- PbSnSeS (#123): DFT (PBEsol) average volume per atom 26.1 Å3/atom
- GaInNAs (#156): DFT (PBE) average volume per atom 19.7 Å3/atom
- TiMoSe4 (#187): GFN1-xTB (tight binding) (remark: doubtful: it relaxed to a cell whose proportions differ from the given one's by over 8%) average volume per atom 19.8 Å3/atom
- MoNiCuAl (Pmmm): PET-OMat-S (machine-learned potential) average volume per atom 13.2 Å3/atom
- NiAs-type NiBi: DFT (PBEsol) average volume per atom 18.9 Å3/atom
- InAlSbAs (#156), 3 + 3 superlattice: MACE-MPA-0 (machine-learned potential) average volume per atom 29.5 Å3/atom
- Li4TiS4 (#121): PET-OMAD-S (machine-learned potential) average volume per atom 19.9 Å3/atom
- AlGaN2 (P-4m2), 2 + 2 superlattice: DFT (r2SCAN) average volume per atom 10.9 Å3/atom
- Ti2HfSiS8 (#47), 1 + 1 superlattice: PET-OMAD-S (machine-learned potential) average volume per atom 19.3 Å3/atom
- KTaO3 (#38): PET-MAD-S 1.6 (machine-learned potential) average volume per atom 12.7 Å3/atom [experimental value: KTaO3 (Pm-3m): volume 12.69 Å³/atom (298 K, diffraction)]
- CoNiSi2Ge2 (#123), 2 + 2 superlattice: PET-OMat-S (machine-learned potential) average volume per atom 14.1 Å3/atom
- In3GaP4 (R3m): PET-OMat-S (machine-learned potential) average volume per atom 25.1 Å3/atom
- In2Ga2P2SbAs (P3m1), 2 + 2 superlattice: PET-MAD-S 1.6 (machine-learned potential) average volume per atom 25.7 Å3/atom
- SiGeO4 (#65), 1 + 1 superlattice: PET-OMAD-S (machine-learned potential) average volume per atom 8.6 Å3/atom
- TiSi2C3 (#186): PET-OMAD-S+D3(BJ) (machine-learned potential) average volume per atom 11.0 Å3/atom
- PtSeTe (#156): PBE+D3(BJ) average volume per atom 21.8 Å3/atom